Computed values

MEAM (force field) run on Ti3Pd5 in P4/mmm, no. 123, (110) surface, 11.7 Å thick film finished: γ_surf = 2.01 J m-2
PBE run on Lu2VAsO8 in I-4m2, no. 119 finished: me* = 2.30 m_0
PET-OMat-S (machine-learned potential) run on Mn2Fe3Co3 in R-3m, no. 166 finished: average volume per atom = 11.4 A^3/atom
PBE run on NaAgSn in P63/mmc, Al substituting for Sn, 1 in 12 finished: unit-cell parameter a = 4.978 Å, lattice parameter c = 6.364 Å, mean dopant-site bond length (CN = 11) = 3.086 Å, atomic volume change ΔΩ/Ω0 = -1.276 %
LDA run on CdSn5O6 in Pm, no. 6, sheet, 2L (remark: doubtful) finished: E_vac − E_CBM = 3.73 eV
LDA run on GeBi2Te4 in R3m, sheet, 1 layer finished: calculated minimum vertical band gap = 0.642 eV [expt.: bulk GeBi2Te4 (alloy, R-3m): band gap 0.18 eV (10 K, photon-energy-dependent ARPES)]
LDA run on Sb2SSeTe in R3m, no. 160, sheet, 2L (remark: doubtful) finished: VBM depth below vacuum = 5.10 eV
r2SCAN run on Nb2WCN2 in P3m1, no. 156, (11-20) surface, 4.4 Å thick film finished: electron work function = 4.05 eV
r2SCAN run on WMo in C2/m, no. 12, neutral tungsten on the molybdenum site (next to 4 Mo and 4 W), calculated in a cell of 24 atoms finished: average displacement of first-nearest-neighbor atoms away from the defect site = 0.001 Å, max. displacement of host atoms = 0.002 Å
PBE+D3(BJ) run on PdTaNbS6 in Cm, no. 8, sheet, 1 layer thick finished: energy of cleavage = 0.52 J m-2
r2SCAN run on RuCoGeSi in P21, (100) surface, 9.3 Å film (remark: doubtful) finished: electron work function = 4.44 eV
PBE run on lithium chloride (LiCl), (110) film, approximately 7 Å thick, with Ag on the outermost Li sites finished: VBM depth below vacuum = 6.01 eV
HSE03 run on cubic lithium sulphide, (111) surface, 9.9 Å thick film finished: calculated minimum vertical band gap = 4.192 eV
PBE run on TaNbSi in P3m1 finished: formation energy from the elements = -0.04 eV per atom
PBE run on HgSb4 in P21/c, (001) surface, 14.3 Å film finished: electron work function = 4.46 eV
PBEsol run on KCu3O2 in R-3m finished: highest Gamma-point phonon wavenumber of the calculated cell = 661.9 cm⁻¹
PBE run on LaCuSbO in P4/nmm, no. 129, (100) surface, 6.1 Å thick film finished: electron work function = 2.39 eV
HSE06 run on KAg2SbS4 in I-42m, no. 121, manganese-on-silver substitution, 1-in-8 replacement (remark: doubtful) finished: total magnetic moment per cell = 6 Bohr magnetons
PBEsol run on mercuric telluride (HgTe) in I-4m2, no. 119, (100) surface, 11.8 Å thick film finished: electron work function = 4.53 eV [expt.: HgTe (F-43m): work function 5.9 eV]
rev-vdW-DF2 run on GeSb2Se2Te2 in R3m, no. 160, sheet, 2L finished: mean nearest-neighbour distance = 2.901 Å, thickness excluding van der Waals radii = 24.27 Å, mean layer spacing = 13.53 Å
GFN1-xTB (tight binding) run on WMoSe4 in Pmma (remark: doubtful: it relaxed to a cell whose proportions differ from the given one's by over 8%) finished: average volume per atom = 19.3 A^3/atom
PBE run on rutile germanium oxide, (100) surface, 6.6 Å thick film finished: VBM depth below vacuum = 8.45 eV
PBE run on TiWO5 in Pmn21, no. 31 finished: lowest optical-branch frequency at the BZ center (negative for an imaginary mode) = 23.58 cm⁻¹
PBEsol run on Ti2AuCu in P4mm, no. 99, zirconium-on-titanium substitution (next to 2 Au, 4 Cu and 8 Ti), 6.25% Zr doping finished: N(E) within ~0.4 eV of EF = 0.594 states/eV per atom
PBE run on Pt3NiSi4 in Pmc21, no. 26 finished: N(E) within ~0.4 eV of EF = 0.279 states/eV per atom
HSEsol run on Sn2Pt2S4TeSe3, sheet finished: calculated electronic band gap = 1.06 eV
PBE run on B2 MgLa, (110) surface, 11.2 Å thick film finished: electron work function = 3.12 eV
r2SCAN run on Hg3Zn2CdS3Se3 in P31m, no. 157, (10-10) surface, 12.4 Å thick film finished: γ_surf = 0.26 J m-2
RPBE run on GaAlO3 in R3c, no. 161, (11-20) surface, 4.9 Å thick film finished: VBM depth below vacuum = 6.62 eV
LDA run on Ti2CTe2 in I4/mmm, no. 139 finished: N(E) within ~0.4 eV of EF = 0.780 states/eV per atom
r2SCAN+SOC run on Pt2SiGe in Pmc21, no. 26 (remark: doubtful: it includes the strain energy of another functional's geometry) finished: formation energy from the elements = -0.53 eV per atom
LDA run on NbSn2Se6 in C2/m, no. 12 finished: N(E) within ~0.2 eV of EF = 0.279 states/eV per atom